Simulation summary

ordered Li₂Te₀.₅Se₀.₂₅S₀.₂₅ in I4/mmm, No. 139; HSE06; calculated E_gap: 3.1 eV
Al₆As₄Se₄Zn in I-42m, No. 121; an optimally tuned hybrid with spin-orbit coupling; calculated E_gap: 2.9 eV
P₂Si₃Tl in C2/m, No. 12; r2SCAN+rVV10 (remark: without spin-orbit coupling); calculated E_gap: 0.1 eV
InAl2N3 in Cc; HSE06; calculated E_gap: 3.2 eV
Mn4GaSe4S4 in F-43m; HSE06; calculated E_gap: 0.3 eV
GaGeNaSe₄ in I-4, No. 82; HSE06; calculated E_gap: 3.0 eV
ZrWMn in Imma; r2SCAN; calculated E_gap: 0.0 eV
AgBi₄Li₃Se₈ in R-3m, No. 166; DD-r2SCANH with spin-orbit coupling; calculated E_gap: 1.0 eV
ZnSiN2 in P-4m2; HSE06; calculated E_gap: 4.1 eV
Bi₂OS₂ in P4/nmm, No. 129; HSE06; calculated E_gap: 1.3 eV; vs observed: band gap = 0.99 eV (tetragonal layered, CeOBiS2 type, powder, diffuse reflectance)
CoFeTi₂ in Fm-3m, No. 225; r2SCAN; calculated E_gap: 0.0 eV
Ti(SO4)(OH)2 in P21/c; r2SCAN; calculated E_gap: 3.4 eV
Pt₆SnTe in I4mm, No. 107; r2SCAN; calculated E_gap: 0.0 eV
Cd₇GeMg₈P₃₂Sn₁₆ in P1, No. 1; HSEsol; calculated E_gap: 1.5 eV
ditungsten trinitride (W₂N₃) in R-3m, No. 166; r2SCAN; calculated E_gap: 0.0 eV
Cs₄Cu₁₂O₃₂Rb₈SbV₇ in R3m, No. 160; HSE06; calculated E_gap: 3.3 eV
Na₂Se₂SiTe in Cmc2₁, No. 36; HSE06; calculated E_gap: 2.9 eV
Ge₅Hf₃O₂₄Sr₈ in I4₁/a, No. 88; an optimally tuned hybrid with spin-orbit coupling; calculated E_gap: 6.1 eV
O₅₂Ru₁₆Sr₉ in P-1, No. 2; HSE06; calculated E_gap: 1.9 eV
ordered Ge₀.₅Si₀.₅B₃ in Imma, No. 74; r2SCAN; calculated E_gap: 1.9 eV
CrMg₂₄O₃₂V₃Zn₄ in I4/mmm, No. 139; r2SCANh; calculated E_gap: 1.6 eV
BiO₃₂Sr₁₂Ta₇ in P1, No. 1; HSE06; calculated E_gap: 3.9 eV
Cs3Nb9Sb7 in Pmm2; r2SCAN+rVV10; calculated E_gap: 0.0 eV
Ba₇Ca₈CuO₃₂ in P1, No. 1; PBE0; calculated E_gap: 3.9 eV
B₃O₆Sb in C2, No. 5; HSEsol; calculated E_gap: 5.3 eV
BiMn₅ in P4/nmm, No. 129; r2SCAN; calculated E_gap: 0.0 eV
ilmenite-type magnesium metastannate; DD-RSH-CAM with spin-orbit coupling; calculated E_gap: 6.0 eV; vs observed: MgSnO3 (phase not stated): optical gap = 3.38 eV (film, direct allowed, spray-deposited from 1:1 Mg:Sn solution, annealed at 500 C, Tauc plot)
InSiTe₃ in R-3, No. 148; HSE06+D3; calculated E_gap: 1.2 eV
BaPt₄Th in F-43m, No. 216; r2SCAN; calculated E_gap: 0.0 eV
Cs2PtZnBi2 in P-4m2; r2SCAN+rVV10; calculated E_gap: 0.0 eV
HMgP in P4₂/mbc, No. 135; HSE06; calculated E_gap: 3.0 eV
Cu₂GeHgSSe₃ in Cm, No. 8; HSE06; calculated E_gap: 0.7 eV